First-principles data

- Ag2 Au2 Nb1 in Cm, no. 8: PET-OMat-S (machine-learned potential) transverse speed of sound in a polycrystal 1.538 km/s, elastic Debye temperature 198.3 K
- B1 Li1 O2 in I-42d, no. 122: hybrid DFT (HSE06) (remark: doubtful: it includes the strain energy of another functional's geometry) formation energy -2.53 eV/atom; vs measured: B1 Li1 O2 (monoclinic, P21/c): formation enthalpy = -1019.2 kJ/mol (298 K)
- N4 Ta2 Ti1 W1 in P3m1, no. 156: DFT (r2SCAN) theoretical band gap 0.00 eV
- Mo2 Ru1 in Fd-3m, no. 227: revTPSS theoretical band gap 0.00 eV
- Ag1 Cu8 in I4/mmm, no. 139: r2SCAN+rVV10 density of states within about 0.2 eV of the Fermi level 0.289 states/eV per atom
- C2 Si3 in Cm, no. 8, under biaxial strain of -0.8% in the (001) plane: DFT (r2SCAN) longest distance from Si to its first shell of neighbours 2.348 Å, strain normal to the (001) plane 0.587 %
- YAgAl in P-62m: rev-vdW-DF2 volume 21.0 Å³/atom
- Se1 Te3 Zn4 in R-3m, no. 166: hybrid DFT (HSE06) theoretical band gap 0.00 eV
- Sb4 Y2 Zn1 in P-4m2, no. 115: DFT (r2SCAN) phonon-limited resistivity at 300 K 25.5 μΩ cm
- InSb-IV in Cmcm, no. 63: AM05 volume 27.0 Å³/atom; vs measured: InSb (F-43m): volume = 33.85 Å³/atom (diffraction)
- Ba2 H4 Pt1 in I4/mmm, no. 139: DFT-PBEsol (remark: doubtful: two programs disagree under PBEsol) hole mass (harmonic mean over directions) 1.193 m_e
- Co1 Sn2 in Fm-3m, no. 225, under biaxial strain of +0.5% in the (001) plane: MACE-MPA-0 (machine-learned potential) lowest optical phonon at the zone centre (negative if imaginary) 143.7 cm⁻¹
- Bi2 O7 Te2 in C2/m, no. 12: r2SCAN+rVV10 volume 16.1 Å³/atom
- Br6 K2 Rb1 Sc1 in R3, no. 146: DFT-PBEsol bulk modulus 14 GPa
- Al5 Sc1 Y4 in P4/mmm, no. 123: DFT-PBEsol volume 21.8 Å³/atom
- Cd1 Li1 O2 Rb1 in P3m1, no. 156: MACE-MPA-0 (machine-learned potential) lowest optical phonon at the zone centre (negative if imaginary) 66.24 cm⁻¹
- Al1 As2 Ga2 N1 in I-4m2, no. 119, P = 5 GPa: HSE12s theoretical smallest direct gap 0.867 eV
- F6 Ga1 Lu1 in R-3, no. 148: SevenNet-0 (machine-learned potential) lowest optical phonon at the zone centre (negative if imaginary) 45.05 cm⁻¹
- C1 N5 Nb4 Ti2 in P3m1, no. 156: hybrid DFT (HSE06) formation energy -1.18 eV/atom
- Al1 Pt1 Ti1 in P63/mmc, no. 194, uniaxial [11-20] strain of +2.4%, laterally clamped: DFT-PBEsol (remark: without LO-TO splitting) highest zone-center phonon frequency 330 cm-1
- laitakarite (Bi4Se3) in R-3m: r2SCAN+D3(BJ) volume 30.6 Å³/atom; vs measured: volume = 30.08 Å³/atom (diffraction)
- Br4 Cl2 Rb2 Ti1 in C2/m, no. 12: HISS theoretical smallest direct gap 3.296 eV
- Hg2 Se1 Te1 in Pmmn, no. 59: DFT (r2SCAN) formation energy -0.07 eV/atom
- Al1 Ir1 Os1 Ti1 in F-43m, no. 216: vdW-DF volume 14.7 Å³/atom
- Co4Al3Si in P4/mmm: PET-OMat-S (machine-learned potential) lowest optical phonon at the zone centre (negative if imaginary) 118.5 cm⁻¹
- C1 Hf3 N2 in P-3m1, no. 164: HISS+SOC theoretical band gap 0.00 eV
- Au4 Sb1 Sn1 in P4/mmm, no. 123: PET-OMat-S (machine-learned potential) volume 20.8 Å³/atom
- Cu1 Mo2 Ti2 in I4/mmm, no. 139: hybrid DFT (HSE06) (remark: doubtful: it includes the strain energy of another functional's geometry) formation energy -0.08 eV/atom
- As4 Ga4 Hg1 Se1 in R3m, no. 160: SCAN+rVV10 mean electron effective mass 0.03 m_e
- Ni1 Pt1 Sc1 Sn1 in F-43m, no. 216: hybrid DFT (HSE06) lowest optical phonon at the zone centre (negative if imaginary) 40.37 cm⁻¹
- anti-CdI2-type Ti2O, sheared by +4.5% between the [11-20] and [1-100] axes: DFT-PBEsol (remark: without LO-TO splitting) highest zone-center phonon frequency 520 cm-1
- Au3 Ba1 Ga2 in P6/mmm, no. 191: DFT (LDA) density of states within about 0.2 eV of the Fermi level 0.428 states/eV per atom